DFT results

Compound; Symmetry; System; experimental value; Theory; Remark; Computed lowest direct band-gap energy E_dir [eV]
rocksalt CaS; Fm-3m, no. 225; -; smallest direct gap 5.34 eV (NaCl structure, 2 K, at X); DFT-LDA; -; 2.885
beta-BiI; C2/m, no. 12; +1.5% biaxial strain parallel to (001); BiI (C2/m): band gap 0.12 eV (at 316 K, by angle-resolved photoemission, on a single crystal); HSE06 hybrid DFT; -; 0.966
TiSiO4; Cc, no. 9; -; -; GGA-PBE; -; 3.846
InGaTe2; P-6m2; -; -; PBE+D3(BJ); doubtful: the gap is so narrow that the bands may be crossed or inverted; 0.328
BiSeBr; Pnma, no. 62; -; BiSeBr (Pnma): smallest direct gap 1.54 eV (film, room-temperature photoluminescence peak); HSE06@PBE; doubtful: the step to a band edge, which was taken from another method's bands, may not hold here; 2.155
cubic HfO2; -; at 6 gigapascals; HfO2 (phase not stated) at ambient pressure: smallest direct gap 5.9 eV; DFT-LDA; -; 3.791
Li6SiMoO8; Pm, no. 6; -; -; GGA-PBE; -; 2.703
NaAlAsI; Fmmm; +1% biaxial strain in the (010) plane; -; GGA-PBE; -; 1.293
HfSi5N8; Pm; -; -; GLLB-SC; -; 5.194
La2SSe2; P-6m2, no. 187; -; -; GGA-PBE; -; 1.583
AsGa2BN4; Pm, no. 6; -; -; GGA-PBE; -; 1.658
hexagonal La2O3; P-3m1, no. 164; -; La2O3 (C-form, Ia-3): optical gap 5.6 eV (film, onset of strong absorption, UV absorption edge); PW91; -; 3.963
SnGe2N4; P21/m, no. 11; -; -; LAK; -; 1.933
YLuAl2O6; P-3m1, no. 164; +1.6% biaxial strain parallel to (10-10); -; mBJ; -; 5.618
LaAgSTe; P21/c, no. 14; +1.6% biaxial strain parallel to (010); -; GGA-PBE; -; 0.734
SnSiSSe3; -; two-dimensional structure; -; HSE06 hybrid DFT; -; 1.238
TaNbO5; Pm, no. 6; -; -; HSE06@PBE; -; 4.222
Cd2SeTe; R3m; -; -; GW (G0W0@PBE); -; 0.860
Rb2SrCaBr6; P21/c, no. 14; -; -; r2SCANh; -; 5.812
ordered ZnSe0.5Te0.5; P3m1, no. 156; -; ZnSe0.5Te0.5 (alloy, F-43m): band gap 2.3 eV; PBE0; -; 1.806
1T-HfSe2; -; (0001) biaxial strain, ε_∥ = +1.5%, ε_⊥ = 0; unstrained HfSe2 (1T, P-3m1): smallest direct gap 2.02 eV (reflectivity); DFT-LDA; -; 1.111
4H-SiC; P63mc, no. 186; input structure in space group P63mc; SiC (3C, F-43m): smallest direct gap 5.8 eV (X5v-X1c critical point transition, assigned with band calculation, reflectivity); HSE06 hybrid DFT; -; 4.405
rutile-type CaBr2; P42/mnm, no. 136; -; -; GW (G0W0@LDA); -; 6.703
GaAlO3; R3c; +0.8% uniaxial strain along [0001]; GaAlO3 (alloy, R-3c): band gap 6.45 eV (film, XPS energy-loss onset); PBE+D3; -; 3.938
calcite-type AlBO3; R-3c; +1.5% biaxial strain in the (0001) plane; -; GGA-PBEsol; -; 5.818
HfZr4O10; I4/m; -; -; HSE06 hybrid DFT; -; 5.272
Ba2SnTiO6; Fm-3m, no. 225; -3% strain along the [110] axis, no transverse cell relaxation; -; GGA-PBEsol; -; 3.128
Sn2GeSe6; P-31m; +2.4% biaxial strain in the (0001) plane; -; PBEsol+D3; -; 0.351
ordered Hf0.25Zr0.75O2; Pmm2, no. 25; +0.8% biaxial strain parallel to (100); -; GGA-PBEsol; -; 4.175
BaSrHf2O6; P4/mmm, no. 123; -; -; DFT-LDA; -; 3.614
AgInSTe; P1, no. 1; -; -; HSE06 hybrid DFT; -; 0.796
W3MoSe4Te4; Pm, no. 6; +2.4% strain along the [100] axis, no transverse cell relaxation; -; HSE06@PBE; -; 1.385